Calculated properties

| compound | space group | experiment | method | heat of formation [eV atom⁻¹] |
|---|---|---|---|---|
| fcc Rh | - | - | r2SCAN meta-GGA | 0.0 |
| Cu4LuO32Rh3S8 | C2/m, no. 12 | - | HSE06 hybrid DFT | -1.3 |
| FeGa8Si7O28 | P1 | - | r2SCAN meta-GGA | -2.4 |
| alpha-GeTe | R3m | formation enthalpy -49.6 kJ/mol, or -0.257 eV per atom (at 298 K) | optB86b-vdW | -0.1 |
| PdAlO2 | R-3m | - | r2SCAN meta-GGA | -2.2 |
| Hf3P | I-4, no. 82 | - | r2SCAN meta-GGA | -0.8 |
| CSb31Si16Zn16 | C2, no. 5 | - | HSEsol | 0.0 |
| AlF4Rb | Pmmn, no. 59 | - | r2SCAN meta-GGA | -3.7 |
| CuLaS3Sr | Pnma, no. 62 | - | r2SCAN meta-GGA | -2.0 |
| Mn2Si | P6_3/mmc, no. 194 | - | r2SCAN meta-GGA | -0.3 |
| Cu16O15SSr8 | Fmm2, no. 42 | - | HSE06 hybrid DFT | -1.4 |
| O5SrZn4 | P6_3mc, no. 186 | - | r2SCAN meta-GGA | -1.8 |
| BiInSe3 | Ama2, no. 40 | - | rev-vdW-DF2 | -0.4 |
| La10Sn3Sb3 | P-62m | - | r2SCAN+rVV10 | -1.0 |
| GeHfSe | P4/nmm, no. 129 | - | r2SCAN+rVV10 | -1.1 |
| CuErPb | P6_3mc, no. 186 | - | r2SCAN meta-GGA | -0.5 |
| Cu3Mn3O8 | C2/m, no. 12 | - | r2SCAN meta-GGA | -1.5 |
| SnSiO3 | P2/c | - | r2SCAN meta-GGA | -2.3 |
| ClGdH2O2 | P2_1/m, no. 11 | - | r2SCAN meta-GGA | -2.3 |
| Ir2SrZn9 | I4_1/amd, no. 141 | - | r2SCAN meta-GGA | -0.3 |
| Nb21S8 | I4/m, no. 87 | - | r2SCAN meta-GGA | -0.7 |
| B7WY3 | Cmcm, no. 63 | - | r2SCAN meta-GGA | -0.6 |
| CaCu3O12V4 | Im-3, no. 204 | - | r2SCAN meta-GGA | -2.2 |
| defect chalcopyrite HgIn2Te4 | - | - | HSE06 hybrid DFT | -0.4 |